Computed values

We ran MACE-MPA-0 (machine-learned potential) on Y₃AsTe₂ (P3̄m1) and found that its elastic constant C44 is 50.49 GPa, its highest zone-centre vibration of the computed cell is 182.0 cm⁻¹, its Poisson's ratio (Hill average) is 0.278, its longitudinal speed of sound in a polycrystal is 4.266 km/s, its transverse speed of sound in a polycrystal is 2.367 km/s and its elastic Debye temperature is 259.3 K.
When B₂AsP (P4̄m2) (superlattice, 4/4 stacking) is calculated with PBEsol, the mean electron mass is 0.35 m_e.
We ran WC on Mg₄Y₆AlZn (P2/m) (superlattice, 1/1 stacking) and found that its density of states within about 0.4 eV of the Fermi level is 0.947 states/eV per atom.
When rhombohedral WS₂ is calculated with LDA, the volume is 16.8 Å³/atom. When it is measured, the volume is 17.74 Å³/atom (diffraction).
When a nanosheet of Ca₂In₂S₅ (2L, θ = 180°, S atop S) is calculated with HSE06+D3, the ionization energy is 6.25 eV.
We ran r2SCAN on V₂Pd (P4/nmm) and found that its reflectance at 589 nm is 63.66 % and its extinction coefficient at 193 nm is 2.361.
When RuAl₂ (Pnma) is calculated with HSE06, the energy of formation is -0.77 eV/atom.
When USi2 (I41/amd) is calculated with PBEsol, the lattice constant a is 3.849 Å, the lattice constant c is 13.98 Å, the density is 9.435 g/cm³, the mean distance to the nearest neighbour is 2.500 Å and the mean distance from U to its 12 nearest neighbours is 2.981 Å. Measurements on it find a = 3.922, c = 14.154 Å (diffraction) and a density of 8.98 g/cm³ (body-centred tetragonal, theoretical density).
We ran vdW-DF-C09 on CsBaSb (P6₃/mmc) and found that its elastic Debye temperature is 174.6 K.
We ran r2SCAN on TiZrTa2Ge2 (I4mm) and found that its energy of formation is -0.60 eV/atom.
When LaCuAuGaGe (Imm2) (superlattice, 1/1 stacking) is calculated with HSE06, the calculated band gap is 0.00 eV.
We ran rVV10 on a nanosheet of ErHCl (2L, θ = 180°, Cl atop Cl) and found that its density of states within about 0.2 eV of the Fermi level is 2.433 states/eV per atom, its spin polarisation near the Fermi level is -93.78 %, its largest spin moment on one atom is 2.540 μB and its binding energy of the two layers is 0.177 J/m².